Within PBEsol, the (10-10) surface plane of wurtzite aluminum phosphide [P6_3mc, No. 186] (13.4 Å thick film) is found to have a surface energy γ of 0.88 J m⁻².

Within MACE-MPA-0 (machine-learned potential), orthorhombic Fe3CoPtNi [Amm2, No. 38] is found to have a K0 of 178 GPa.

Within r²SCAN+SOC, rhombohedral Mg2CdZn2S5 [R3m, No. 160] is found to have a me* of 0.23 m_0.

Within PBEsol, a film with its surfaces parallel to the (100) planes of Ag2NiSn (~9 Å thick, indexed on the ordered crystal's axes) is found to have a vacuum work function of 4.60 eV.

monoclinic ordered Hf0.5Ti0.5Cl4 [P2, No. 3] was studied in PBE+D3(BJ), where its lattice constant a equals 6.062 angstrom, its b equals 7.342 angstrom and its lattice constant c equals 6.234 angstrom.

Within SevenNet-0 (machine-learned potential), the (110) surface of CoNiGeSi [Pmm2] (6.8 Å film) is found to have a surface energy γ of 0.75 J m⁻².

BaPbTi2O6 [Amm2] was studied in PBE, where its volume per atom equals 13.3 Å³/atom.

Within PBE, the (11-20) surface plane of trigonal ordered Mg0.5Zn0.5O [P3m1, No. 156] (4.9 Å thick film) is found to have a surface energy γ of 1.14 J m⁻².

Within LDA, P on the Si site (site 2 of 5) in rhombohedral ordered Ge0.375Si0.625 [R3m, No. 160] (sublattice concentration 1/20) (remark: doubtful: it includes the strain energy of another functional's geometry) is found to have a substitution energy of 0.29 eV.

Within LDA, Zn substituting for Ga (site 1 of 2) in InGa2Al2As5 [Cm] (1 in 6) (remark: doubtful: it includes the strain energy of another functional's geometry) is found to have a substitution energy of 0.58 eV.

Within PBEsol, monoclinic Sc4InAlGa2N8 [P2/m, No. 10] is found to have a me* of 0.38 m_0.

Within PBE, the (001) surface plane of orthorhombic YSc2N3 [Immm, No. 71] (14.7 Å thick film) is found to have a calculated band gap Eg of 0.00 eV.

Within PBE+D3, Sb on the Se site in trigonal CdHg2SeTe2 [P3m1, No. 156] (sublattice concentration 1/4) (remark: doubtful) is found to have a cell spin magnetic moment of 0.235 Bohr magnetons and a max. atomic spin moment ms of 0.050 Bohr magnetons.

monoclinic NbAsP [C2/m, No. 12] was studied in PBE, where its volume per atom equals 17.3 Å³/atom.

Within PBEsol, hexagonal Li2MgPb [P6_3/mmc, No. 194] is found to have a lattice constant a of 4.864 angstrom, a lattice constant c of 8.631 angstrom, a mass density of 4.608 g/cc, an average nearest-neighbor distance of 2.834 angstrom and a shortest interatomic distance of 2.808 angstrom.

Sn on the As site in orthorhombic B3P2As [Imm2, No. 44] (sublattice concentration 1/5) was studied in PET-OMat-S (machine-learned potential), where its substitution energy equals 2.24 eV.

The (110) surface plane of zincblende indium phosphide (12.4 Å thick film) was studied in PBE0@PBE, where its calculated minimum direct band gap equals 2.493 eV. In experiments on bulk InP (F-43m), the band gap is 1.3 eV (300 K).

Within SevenNet-l3i5 (machine-learned potential), the (11-20) surface plane of hexagonal ScIn2GaO6 [P-6m2, No. 187] (5.1 Å thick film) is found to have a surface energy γ of 1.12 J m⁻².

tetragonal barium peroxide [I4/mmm, No. 139] was studied in PBE, where its volume per atom equals 17.2 Å³/atom. Measurements on it find a volume of 16.52 Å³/atom (diffraction).

Within r2SCAN, the (010) surface plane of orthorhombic PdAuSn8 [C222, No. 21] (11.5 Å thick film) is found to have a surface energy γ of 0.40 J m⁻².

A neutral vacant Mg site (6-fold site) in hexagonal Mg2Pd3O8 [P6_3mc, No. 186] (26-atom supercell, referenced to the pure elements) was studied in SevenNet-0+D3(BJ) (machine-learned potential), where its ΔEf equals 6.66 eV.

Within PBE, the (0001) surface plane of α-zirconium (10.3 Å thick film) is found to have a surface energy γ of 1.62 J m⁻². When Zr (α (hcp), P63/mmc) is measured, the mean surface energy is 1.9 J/m².

monoclinic CoNi3Si4 [P2_1/m, No. 11] was studied in PBE, where its volume per atom equals 12.1 Å³/atom.

The (110) surface of zinc-blende CdS [F-43m] (12.5 Å film) was studied in PBE0@PBE, where its EA equals 3.87 eV. When CdS (P63mc) is measured, the electron affinity is 4.5 eV.